Computed values

formula  space group  case  theory  calculated band-gap energy [eV]  lab value
CH4  C2/c  at 4 GPa  HISS  10.59  -
Zr3CN2  P-62m  -  HISS  0.00  -
Pd2Ta  Immm  +2.4% biaxial strain in the (001) plane  MS2  0.00  -
Ta2WMo  Fm-3m  -  vdW-DF-cx  0.00  -
ordered Ba0.25Sr0.75GaSi  P-6m2  -  hybrid DFT (HSE06)  0.00  -
Pb5InFe6  Imm2  -  DFT-PBEsol  0.00  -
Al2GaAs3  Imm2  at 1 GPa  B3PW91  2.49  -
Mg2GeSiAs4  I-4  -  DD-r2SCANH  1.97  -
SnPbAuI7  P1  -  TASK  1.22  -
Mg2HgS2Se  R3m  -  r2SCANh  1.67  -
PtMg2Si  P6_3/mmc  -  hybrid DFT (HSE06)  0.00  -
orthorhombic ScLaO3  Pnma  -1.2% uniaxial strain along [010]  GW (G0W0@r2SCAN)  6.56  unstrained ScLaO3 (Pnma): band gap = 6.0 eV (onset of optical conductivity)